Computed values

In experiments on unstrained CuAlO2 (rhombohedral delafossite, R-3m), the highest zone-centre phonon is 767.2 cm⁻¹ (Raman spectroscopy).
Task: estimate the DFT-PBEsol result for 2H-CuAlO2 ([0001] axis strained by -4.5%, remaining dimensions unchanged) (remark: without LO-TO splitting).
Answer: ω_max(Γ) 907 cm-1

Task: estimate the DFT (LDA) result for Sb2Se2Te (R3m, no. 160) (biaxial ε_∥ = +3%, (0001) plane) (remark: without LO-TO splitting).
Answer: ω_max(Γ) 182 cm-1

Q: What does Stillinger-Weber (force field) give for Cd3SSeTe (P3m1, no. 156) (remark: without LO-TO splitting)?
A: The ω_max(Γ) is 350 cm-1.

Task: estimate the DFT-PBE result for a two-dimensional (2D) nanosheet of VSe2 (remark: without LO-TO splitting).
Answer: ω_max(Γ) 339 cm-1

Q: What does PET-OMAD-S (machine-learned potential) give for a sheet of WSeTe (remark: without LO-TO splitting)?
A: The ω_max(Γ) is 281 cm-1.

Q: What does DFT-PBEsol give for BaSrHgAs2 (P3m1, no. 156) (remark: without LO-TO splitting)?
A: The ω_max(Γ) is 149 cm-1.

Q: What does DFT-PBEsol give for InGa2P2As (P3m1, no. 156) (at 2 GPa) (remark: without LO-TO splitting)?
A: The ω_max(Γ) is 362 cm-1.

Task: estimate the PET-MAD-S 1.6 (machine-learned potential) result for Ag2FBr (P4/nmm, no. 129) (remark: without LO-TO splitting).
Answer: ω_max(Γ) 387 cm-1

As measured, AlAs (zinc blende, F-43m) has a highest zone-centre phonon of 363 cm⁻¹ (Raman).
Q: What does DFT (LDA) give for wurtzite AlAs (P6_3mc, no. 186) (remark: without LO-TO splitting)?
A: The ω_max(Γ) is 363 cm-1.

In experiments on GaSb (F-43m), the highest zone-centre phonon is 226 cm⁻¹ (by Raman scattering, on a bulk sample).
Task: estimate the PET-OMat-S (machine-learned potential) result for GaSb (in the unit cell of GaBi) (remark: without LO-TO splitting).
Answer: ω_max(Γ) 178 cm-1

Experiment gives unstrained MoS2 (P63/mmc) a highest zone-centre phonon of 470 cm⁻¹ (300 K, infrared reflectivity).
Task: estimate the GFN1-xTB (tight binding) result for 3R-MoS2 (R3m, no. 160) (sheared by +1.5% between the [0001] and [11-20] axes) (remark: doubtful: it relaxed to a cell whose proportions differ from the given one's by over 8%; without LO-TO splitting).
Answer: ω_max(Γ) 403 cm-1

Q: What does DFT-PBEsol give for KAuO2 (Cmcm, no. 63) (remark: doubtful; without LO-TO splitting)?
A: The ω_max(Γ) is 605 cm-1.